DFT results

MACE-MPA-0 (machine-learned potential) gives In2Ga2AsSb3 (space group R3m) a shear modulus (Hill average) of 20.87 GPa, a Young's modulus (Hill average) of 54.33 GPa, an elastic constant C11 of 79.20 GPa, an elastic constant C12 of 30.73 GPa, an elastic constant C13 of 26.35 GPa and an elastic constant C33 of 85.07 GPa. r2SCAN predicts that tetragonal ordered Sc0.75In0.25N (space group I4/mmm) has an energy relative to the C2/m order with 46% unlike pairs of 7.109 meV/atom. PBE predicts that trigonal Ag2CeAs2 (space group P-3m1) (-1.5% biaxial strain in the (10-10) plane) has a volume of 22 Å³/atom. LDA predicts that orthorhombic Sn2SiGe3 (space group Imm2) (+1% biaxial strain in the (001) plane, other dimensions held) has a density of states within about 0.2 eV of the Fermi level of 0.035 states/eV per atom, an energy relative to the unstrained cell of 2.262 meV/atom and a mean in-plane stress, positive in tension of 1.402 GPa. PET-OMat-S+D3(BJ) (machine-learned potential) gives a 2D sheet of BiSbSe2Te (remark: without LO-TO splitting) a highest zone-center phonon of 193 cm-1. PET-OMat-S (machine-learned potential) predicts that tetragonal Ti3Ga (space group I4/mmm) has a volume of 16 Å³/atom. In the lab, Ti3Ga (P63/mmc) shows a volume of 16.54 Å³/atom (diffraction). PBEsol0 gives CdZnO2 (space group R3m) a calculated band gap of 1.9 eV. PBE predicts that WC-type WN has a volume of 10 Å³/atom. In the lab, it shows a volume of 10.23 Å³/atom (diffraction). PBE+SOC gives tetragonal TlAgSe (space group P4/mmm) (at 15 GPa) a density of states within about 0.2 eV of the Fermi level of 0.354 states/eV per atom. PBE gives CaNi2Si2 (space group I4/mmm) a volume of 15 Å³/atom. PBEsol predicts that trigonal Mg2Cd4Se3Te3 (space group P3m1) (-0.8% uniaxial strain along [11-20]) has an electron effective mass of 0.09 m_e. MACE-MPA-0 (machine-learned potential) gives tetragonal ScBa2TaO6 (space group P4/mmm) (P4/mmm order with 67% unlike pairs) a formation energy of -3.3 eV/atom. PBEsol gives trigonal CsTlTiF6 (space group P3m1) (-3% uniaxial strain along [11-20], other dimensions held) an energy relative to the unstrained cell of 3.086 meV/atom and a uniaxial stress, positive in tension of -1.207 GPa. PET-OMAD-S (machine-learned potential) predicts that rhombohedral ordered Ta1.5Nb1.5Ge (space group R32) has a bulk modulus of 170 GPa. r2SCAN gives HfGeSi2O8 (space group Cmm2) a calculated band gap of 3.4 eV. MACE-MPA-0 (machine-learned potential) gives cubic KCaSnNbO6 (space group F-43m) a formation energy of -2.4 eV/atom. PBE0 gives Li2CoCl4 (space group Cmmm) (+1.6% uniaxial strain along [100]) a calculated band gap of 4.1 eV. PBEsol gives rhombohedral PtNi3Al4 (space group R3) (at 3 GPa) a change in volume of -1.648 %. PBE gives monoclinic ordered Hg0.5Zn0.5S (space group P2) (+1.2% uniaxial strain along [001]) an electron effective mass of 0.12 m_e. GFN1-xTB (tight binding) predicts that a 2D sheet of MoS2 (+1% biaxial strain in its plane) has an energy relative to the unstrained cell of 2.088 meV/atom and a mean in-plane stress, positive in tension of 1.053 N/m. HSE06 gives a 2D sheet of Bi2SeTe2 a calculated smallest direct gap of 1.781 eV. CHGNet 0.3.0 (machine-learned potential) predicts that hexagonal LaFeNi4 (space group P-6m2) (-1.2% biaxial strain in the (11-20) plane) has an energy relative to the unstrained cell of 2.202 meV/atom and a mean in-plane stress, positive in tension of -1.984 GPa. PBEsol gives trigonal TiSiC2 (space group P3m1) (+3% biaxial strain in the (0001) plane) a strain normal to the (0001) plane of -1.984 %. PBEsol predicts that monoclinic SnGe4Si (space group C2) has a formation energy of 0.1 eV/atom. PBE predicts that CdHgZn2S4 (space group P3m1) has an electron effective mass of 0.12 m_e. PET-OMat-S (machine-learned potential) predicts that Nd2Ru3Fe3Si4 (space group P2/m) has a formation energy of -0.6 eV/atom. MACE-MPA-0 (machine-learned potential) predicts that orthorhombic Ce2HfO6 (space group Immm) (remark: without LO-TO splitting) has a highest zone-center phonon of 568 cm-1. r2SCAN gives rock-salt KH a shear modulus (Hill average) of 11.24 GPa, a Young's modulus (Hill average) of 26.85 GPa, an elastic constant C11 of 32.44 GPa, an elastic constant C12 of 5.79 GPa and an elastic constant C44 of 10.02 GPa. SCAN gives Ge2SbGaTe5 (space group P3m1) (remark: doubtful: it includes the strain energy of another functional's geometry) a formation energy of -0.1 eV/atom. PET-OMat-S (machine-learned potential) gives CoPt2PdSi4 (space group Pm) (+1% biaxial strain in the (100) plane) an energy relative to the unstrained cell of 2.119 meV/atom and a mean in-plane stress, positive in tension of 2.379 GPa. PBEsol gives hexagonal Gd2Au2GaBi (space group P-6m2) a lattice constant a of 4.666 Å, a lattice constant c of 7.251 Å, a density of 11.99 g/cm³ and a mean distance to the nearest neighbour of 2.852 Å. PBEsol gives monoclinic Mo2Ni3Ag3 (space group Pm) (+1.5% shear strain between [010] and [100]) a density of states within about 0.2 eV of the Fermi level of 0.842 states/eV per atom, an energy relative to the unstrained cell of 0.539 meV/atom and a shear stress of 0.823 GPa.